Calculated properties

Calculations on a freestanding sheet of Ti2N2ClBr (Pmm2, orthorhombic) (layer count 3) with LDA (remark: doubtful) yield a valence band maximum below the vacuum level of 5.9 eV.
Calculations on a neutral B interstitial defect in Zr5Al2C3 (C2/m, monoclinic) (30 atoms per supercell, pure elements as reference) with SevenNet-l3i5 (machine-learned potential) yield an energy of formation of -0.1 eV.
With PBE, we obtain for PbSiC2(11-20) surface (P63mc, hexagonal) (6.8 Å thick film) a specific surface energy of 0.2 J m-2.
Calculations on a neutral Ga monovacancy (next to 3 P and 1 Sb) in InGa2PSb2 (P3m1, trigonal) (24 atoms/cell) with PBE yield a near-Fermi-level density of states (DOS, window half-width ≈ 0.4 eV) of 0.248 states/eV per atom.
With PBE, we obtain for Ta substituting for Zr in ZrTi2N3 (P-3m1) (1 in 4) a near-Fermi-level density of states (DOS, window half-width ≈ 0.4 eV) of 0.400 states/eV per atom.
With optB88-vdW, we obtain for the (010) surface of IrPtSi2 (Pmc21) (18.1 Å film) a near-Fermi-level density of states (DOS, window half-width ≈ 0.2 eV) of 0.172 states/eV per atom.
Calculations on Nb2AsP(010) surface (Imm2, orthorhombic) (3.4 Å thick film) with PBEsol yield a valence band maximum below the vacuum level of 4.9 eV.
When NbB2 (P6/mmm) is measured, the formation enthalpy is -180 kJ/mol (give or take 0.016, one of five measurements, from −0.60 to −0.85 eV, at 298 K). With LDA, we obtain for AlB2-type NbB2 (P6/mmm) (remark: doubtful: it includes the strain energy of another functional's geometry) a ΔHf of -0.7 eV atom⁻¹.
With PET-MAD-S 1.6 (machine-learned potential), we obtain for a Si substitutional on Al in Sc3AlN4 (I4/mmm, tetragonal) (on 1 of 4 sublattice sites) a ΔE_sub of 1.7 eV.
Calculations on Sn2Se3S (R-3m, rhombohedral) with SevenNet-l3i5 (machine-learned potential) yield a ΔHf of -0.3 eV atom⁻¹.
With HSE06@PBE, we obtain for KAlGeO4 (P63, hexagonal) a calculated E_gap of 5.5 eV.
Calculations on WMoS2Se2 (Pm) with MACE-MPA-0+D3(BJ) (machine-learned potential) yield a V/N of 19 A^3/atom.
Calculations on a film with its surfaces parallel to the (001) planes of CuZr2 (approx. thickness 11 Å, Al instead of the outermost Zr) with PBEsol yield a work function φ of 4.1 eV.
Measurements on TiS2 (P-3m1) find a density of 3.22 g/cm³ (approximate). Calculations on cubic TiS2 (Fd-3m) with PBE yield a cell length a of 9.820 Å, a mass density of 3.142 g/cc, an average nearest-neighbour interatomic distance of 2.434 Å and a shortest interatomic distance of 2.434 Å.
Calculations on CeAgSb2(100) surface (P4/nmm, tetragonal) (6.5 Å thick film) with PBEsol yield a work function φ of 4.0 eV.
With PET-OMat-S (machine-learned potential), we obtain for a Sb substitutional on Ge (next to 1 Ge and 3 Si) in SnGe2Si5 (P3m1, trigonal) (on 1 of 8 sublattice sites) a ΔE_sub of 0.8 eV.
Calculations on GaAl2NAs2 (Imm2) with SCAN yield a near-Fermi-level density of states (DOS, window half-width ≈ 0.4 eV) of 0.025 states/eV per atom.
With non-SCC DFTB+LJ (tight binding), we obtain for a freestanding sheet of BN (P-6m2, hexagonal) (layer count 4) (remark: doubtful: it includes the strain energy of another functional's geometry) a cleavage energy of 0.6 J m-2.
With PBE+D3(BJ), we obtain for a freestanding sheet of ZrTe2 (P-3m1, trigonal) (number of layers: 1) a ΔHf of -0.7 eV atom⁻¹.
With PBEsol, we obtain for HfZr3N4(100) surface (Imm2, orthorhombic) (7.9 Å thick film) a specific surface energy of 2.8 J m-2.
Calculations on W2MoCrN4 (Cm) with PBEsol yield a cell length a of 7.399 Å, a b lattice parameter of 2.828 Å, a cell parameter along the c axis of 7.388 Å, a mass density of 12.40 g/cc, an average nearest-neighbour interatomic distance of 2.087 Å and a lattice parameter β (conventional cell) of 97.77 degrees.
Calculations on Al3N2As (Imm2, orthorhombic) with MACE-MPA-0 (machine-learned potential) yield a V/N of 14 A^3/atom.
With PBEsol, we obtain for HfMoO5 (Pmc21, orthorhombic) an arithmetic mean of the Voigt and Reuss shear moduli of 12.95 GPa, an E_Hill of 32.74 GPa, a maximum phonon frequency at Γ (simulation cell) of 999.3 cm-1, a Poisson's ratio from the Hill-averaged bulk and shear moduli of 0.264, a longitudinal wave velocity of the polycrystalline aggregate of 2.892 km s⁻¹ and a polycrystalline transverse sound velocity of 1.638 km s⁻¹.
Calculations on GeSiO4(010) surface (P21/c, monoclinic) (8.7 Å thick film) with LDA yield a calculated min. direct gap of 2.717 eV.